Calculated properties

DFT (PBEsol) gives Hf4AuAgAl6 in C2/m (+2% biaxial strain in the (001) plane, other dimensions held) (remark: doubtful: the average over energy may be far from the value at the Fermi level itself, and can even change the other way) a DOS near EF (about ±0.4 eV) of 0.666 states/eV per atom.

r2SCAN meta-GGA predicts that Ag6 Au1 In4 Ni1 in #8 (-1% biaxial strain in the (010) plane) has a DOS near EF (about ±0.4 eV) of 0.334 states/eV per atom, an energy difference ΔE with respect to the unstrained lattice of 1.547 meV/atom and a ⟨σ∥⟩ (tension positive) of -1.415 GPa.

r2SCAN meta-GGA gives L12-ordered Pt3Ni (+1% biaxial strain in the (001) plane) a DOS near EF (about ±0.4 eV) of 1.204 states/eV per atom and a maximum spin magnetic moment on a single atom of 1.108 μ_B.

GFN1-xTB (tight binding) predicts that Mo3 Re1 S1 Se7 in #156 (remark: doubtful: it relaxed to a cell whose proportions differ from the given one's by over 8%) has a DOS near EF (about ±0.4 eV) of 0.285 states/eV per atom.

DFT (PBEsol) gives Co1 Cr1 O4 Pt2 in #2 a DOS near EF (about ±0.4 eV) of 0.261 states/eV per atom and a maximum spin magnetic moment on a single atom of 2.163 μ_B.

rev-vdW-DF2 predicts that C3 Ge3 Pb2 Si4 in #156 (on the lattice of Sn2Si4C3Ge3) has a DOS near EF (about ±0.4 eV) of 0.258 states/eV per atom.

DFT (PBE) predicts that N6 Ti5 Zr1 in #12 (+2.4% uniaxial strain along [100], other dimensions held) has a DOS near EF (about ±0.4 eV) of 0.433 states/eV per atom, an energy difference ΔE with respect to the unstrained lattice of 8.232 meV/atom and a tension-positive uniaxial stress of 10.87 GPa.

MS2 predicts that orthorhombic ruthenium diboride has a DOS near EF (about ±0.4 eV) of 0.218 states/eV per atom.

PW91 predicts that C3 Ge1 Si3 Sn1 in #6 (+1.5% uniaxial strain along [001]) has a DOS near EF (about ±0.4 eV) of 0.098 states/eV per atom.

DFT (PBE) predicts that N2 Nb1 Ta1 in #8 (-3% biaxial strain in the (010) plane) has a DOS near EF (about ±0.4 eV) of 0.496 states/eV per atom.

DFT (PBE) gives N2 V1 Zr1 in #47 (+3.38% shear strain between [001] and [010]) a DOS near EF (about ±0.4 eV) of 0.372 states/eV per atom, a maximum spin magnetic moment on a single atom of 1.760 μ_B, an energy difference ΔE with respect to the unstrained lattice of 4.947 meV/atom and a σ_shear of 4.302 GPa.

DFT (PBEsol) gives Ir1 Mo2 O8 V1 in #44 (at 10 GPa) a DOS near EF (about ±0.4 eV) of 0.336 states/eV per atom.

SCAN predicts that Y2Zn17 in R-3m has a DOS near EF (about ±0.4 eV) of 0.209 states/eV per atom.

DFT (PBEsol) gives rutile WO2 in P42/mnm (remark: doubtful) a DOS near EF (about ±0.4 eV) of 0.242 states/eV per atom.

DFT (PBE) predicts that Cs1 Mn1 P1 in #129 (no spin) has a DOS near EF (about ±0.4 eV) of 1.294 states/eV per atom.

DFT (PBEsol) predicts that InAuO in Cmme has a DOS near EF (about ±0.4 eV) of 0.136 states/eV per atom and a frequency of the highest optical mode at Γ in the computed cell of 526.0 cm^-1.

DFT (PBEsol) predicts that Mo3TaS8 in P-6m2 (on the lattice of Mo3VS8) (remark: doubtful) has a DOS near EF (about ±0.4 eV) of 0.174 states/eV per atom.

DFT (PBE) predicts that C7 Hf2 Ta3 V2 in #160 (+1.2% biaxial strain in the (0001) plane) has a DOS near EF (about ±0.4 eV) of 0.342 states/eV per atom.

DFT-LDA gives Hf2 O8 Ta1 Ti1 in #25 (remark: doubtful) a DOS near EF (about ±0.4 eV) of 0.286 states/eV per atom and a spin polarization ratio near the Fermi energy of 61.40 %.

DFT (PBEsol) gives O8 Ti3 V1 in #12 (+1.5% uniaxial strain along [010]) (remark: doubtful) a DOS near EF (about ±0.4 eV) of 0.279 states/eV per atom and a spin polarization ratio near the Fermi energy of 89.60 %.

DFT (PBEsol) predicts that Au2 In2 Sb1 Sn1 in #25 has a DOS near EF (about ±0.4 eV) of 0.386 states/eV per atom.

revPBE predicts that CaMg4Ta in P-6m2 has a DOS near EF (about ±0.4 eV) of 0.829 states/eV per atom.

DFT (PBE) gives Re1 S3 Se1 W1 in #156 a DOS near EF (about ±0.4 eV) of 0.432 states/eV per atom, a spin polarization ratio near the Fermi energy of 12.55 % and a maximum spin magnetic moment on a single atom of 0.486 μ_B.

RPBE predicts that Hf1 Ir4 Si4 Ti2 Zr1 in #6 has a DOS near EF (about ±0.4 eV) of 0.602 states/eV per atom.

DFT-LDA gives Mo12Pt2AgAl in P2/m (-1% biaxial strain in the (010) plane) a DOS near EF (about ±0.4 eV) of 0.823 states/eV per atom.

DFT (PBE) predicts that Hg2 Se1 Te1 in #47 has a DOS near EF (about ±0.4 eV) of 0.470 states/eV per atom.

r²SCAN+rVV10 predicts that Ge1 Ni1 Pt7 Si7 in #6 has a DOS near EF (about ±0.4 eV) of 0.253 states/eV per atom.

DFT (PBE) gives O8 Ti2 V1 W1 in #21 (+2.4% uniaxial strain along [010]) a DOS near EF (about ±0.4 eV) of 0.503 states/eV per atom, a spin polarization ratio near the Fermi energy of 54.67 % and a maximum spin magnetic moment on a single atom of 1.740 μ_B.

In experiments on ScFeGe (hexagonal Fe2P-type, P-62m), the ordered moment is 0.53 μB (single crystal, for Fe, 4 K, single-crystal neutron diffraction). DFT (PBE) predicts that ScFeGe in P-62m (spins ferromagnetic) has a DOS near EF (about ±0.4 eV) of 0.954 states/eV per atom, a spin polarization ratio near the Fermi energy of -44.32 % and a maximum spin magnetic moment on a single atom of 2.005 μ_B.

DFT (PBEsol) predicts that Nb1 O8 Zr3 in #166 (at 2.5 GPa) (remark: doubtful) has a DOS near EF (about ±0.4 eV) of 0.318 states/eV per atom.

TPSS gives C2 Si1 W1 in #186 a DOS near EF (about ±0.4 eV) of 0.435 states/eV per atom.

DFT (PBEsol) predicts that RbAu4In6 in P-6m2 has a DOS near EF (about ±0.4 eV) of 0.333 states/eV per atom.